compound & symmetry & observed & method & result \\
\hline
CuAu$_{3}$In & Pmmn & - & r2SCAN meta-GGA & formation energy -0.09 eV per atom \\
Ca2IrGe2 & C2/m & - & r2SCAN meta-GGA & reflectance (450 nm) 44 %; reflectance (550 nm) 44 %; reflectance (633 nm) 43 %; reflectance (650 nm) 43 % \\
LiPbCrO$_{4}$ & Imma & - & r2SCAN+U & hole mass (along a) 1.7 m_e; hole mass (along b) 6.5 m_e \\
ScMg$_{3}$Rh$_{4}$ & R$\bar{3}$m & - & r2SCAN meta-GGA & states at the Fermi level 0.43 per eV per atom \\
C$_{22}$H$_{24}$S$_{2}$ & P$\bar{1}$ & volume = 9.79 Å³/atom (300 K, diffraction) & r2SCAN+rVV10 & volume 9.1 Å³ per atom \\
CsPbBiI$_{6}$ & P312 & - & HSE06 hybrid DFT & calculated least direct gap 3.27 eV; calculated band gap with spin-orbit coupling 2.14 eV; calculated least direct gap with spin-orbit coupling 2.24 eV \\
C$_{13}$H$_{14}$N$_{2}$O$_{6}$S & P$\bar{1}$ & - & r2SCAN+rVV10 & energy above hull 169 meV/atom; cohesive energy 4.93 eV/atom; density 1.70 g/cm³ \\
CsRbSrF$_{4}$ & I4mm & - & r2SCAN+SOC & valence spin splitting 6 meV; conduction spin splitting 0.00 meV \\